Simulation summary

Calculations on Al2NP (space group R3m, No. 160) with PBEsol0 yield a theoretical band gap Eg of 0.82 eV.

Calculations on alpha-CoSO4 (ferromagnetic order) with DFT-HSE06 yield a theoretical band gap Eg of 4.67 eV.

With GW (G0W0 from LDA), we obtain for tetragonal BaTiO3 (-2% [001] uniaxial strain) a theoretical band gap Eg of 3.34 eV. In experiments on BaTiO3 (P4mm), the band gap is 3.2 eV (undoped).

Calculations on Zr4S7Se (space group P3m1, No. 156) with DFT (LDA) yield a theoretical band gap Eg of 0.24 eV.

Calculations on Ag2GaAlO4 (space group C2/m) (at 20 GPa) with HSE06@PBE yield a theoretical band gap Eg of 2.21 eV.

With PBE0@PBE, we obtain for SnMoS4 (space group P-6m2, No. 187) a theoretical band gap Eg of 1.18 eV.

Calculations on MgZn7S8 (space group P3m1, No. 156) ((0001)-plane biaxial strain: +3%, cell clamped out of plane) with HSE06@PBE yield a theoretical band gap Eg of 2.99 eV.

With DFT-r2SCAN, we obtain for CdHgS2 (space group P-4m2) a theoretical band gap Eg of 0.61 eV.

Calculations on Ba3ZrHf2O9 (space group P4/mmm) (-3% uniaxial strain along [001]) with HSE06@PBE yield a theoretical band gap Eg of 5.14 eV.

With DFT-HSE06, we obtain for HfTiCl8 (space group P2) a theoretical band gap Eg of 3.63 eV.

Calculations on NaVPO5 (space group C2/c) (spins alternating (001) planes) with AM05 yield a theoretical band gap Eg of 0.00 eV.

With HSEsol, we obtain for Hf3SnO8 (space group Amm2, No. 38) a theoretical band gap Eg of 4.29 eV.

With GW (G0W0 from LDA), we obtain for ScNbO4 (space group Cmmm, No. 65) ([100]–[001] shear strain: +3.6%) a theoretical band gap Eg of 3.54 eV. When ScNbO4 (P2/c) is measured, the optical gap is 4.8 eV (from a fit with excitons, not a Tauc plot, at room temperature, by diffuse reflectance, on a powder).

With HSE06@PBE, we obtain for 1T-HfS2 (space group P-3m1) a theoretical band gap Eg of 1.73 eV. In experiments on it, the band gap is 2.0 eV (indirect).

With B3LYP, we obtain for fluorite-type SiO2 (space group Fm-3m) a theoretical band gap Eg of 3.91 eV. When SiO2 (amorphous, fused silica) is measured, the band gap is 9.0 eV (298 K).

With HSE06@PBE, we obtain for K2Li2TeSe3 (space group P3m1, No. 156) (at p = 0.5 GPa) a theoretical band gap Eg of 1.26 eV.

Calculations on PbGe3Te4 (space group Cmmm) with DFT-PBE yield a theoretical band gap Eg of 0.32 eV.

Calculations on Ge2Ga2Te5 (space group P-3m1, No. 164) ((0001) biaxial strain, ε = -2.4%) with BLYP yield a theoretical band gap Eg of 0.00 eV.

With TPSS, we obtain for Cd3S2Se (space group Cm, No. 8) ((100) biaxial strain, ε = -1.5%) a theoretical band gap Eg of 1.10 eV.

Calculations on Ba2ZrPbO6 (space group I4/m, No. 87) ((001)-plane biaxial strain: +1.6%, cell clamped out of plane) with DFT-PBEsol yield a theoretical band gap Eg of 1.93 eV.

With DFT-r2SCAN, we obtain for monoclinic HfO2 (space group P21/c, No. 14) a theoretical band gap Eg of 4.53 eV. In experiments on it, the band gap is 6.0 eV (monoclinic, approximate).

Calculations on FeNiBi2 (space group Cmmm) (-2.4% uniaxial strain along [100]) with DFT-PBEsol yield a theoretical band gap Eg of 0.00 eV.

With HSE06@PBE, we obtain for parascandolaite (KMgF3) a theoretical band gap Eg of 9.46 eV.

With DFT-HSE06, we obtain for HfGeTiSiO8 (space group I-4m2, No. 119) (at p = 20 GPa) a theoretical band gap Eg of 3.65 eV.

With r²SCAN+D3(BJ), we obtain for patrónite (VS4) a theoretical band gap Eg of 1.03 eV. Measurements on it find a band gap of 1.0 eV (approximate).

Calculations on Sb2Se3 (space group Pnma) with r²SCAN+rVV10 yield a theoretical band gap Eg of 1.00 eV. Experimentally, it has a band gap of 1.2 eV (300 K).

With DFT-PBEsol, we obtain for Pt3Ge2 (space group Cmcm) (-2.4% uniaxial strain along [010]) a theoretical band gap Eg of 0.00 eV.

Calculations on Bi2RuFeO6 (space group Pmm2, No. 25) with MS2 (remark: doubtful) yield a theoretical band gap Eg of 0.00 eV.

Calculations on W2Mo2S7Te (space group P3m1, No. 156) with GFN1-xTB (tight binding) yield a theoretical band gap Eg of 0.47 eV.

With optB88-vdW, we obtain for CaAgCoAs2 (space group I-4m2, No. 119) ((001) biaxial strain, ε = -1.5%) a theoretical band gap Eg of 0.00 eV.

With DFT-r2SCAN, we obtain for CuAu-ordered InGaSb2 (+0.8% [100] uniaxial strain) (remark: doubtful: so small a gap may close between the k-points) a theoretical band gap Eg of 0.03 eV. When unstrained Ga0.5In0.5Sb (alloy, F-43m) is measured, the band gap is 0.34 eV.

Calculations on 3C-SiC with HSE06@PBE yield a theoretical band gap Eg of 2.27 eV. When SiC (F-43m) is measured, the band gap is 2.2 eV (3C, 298 K).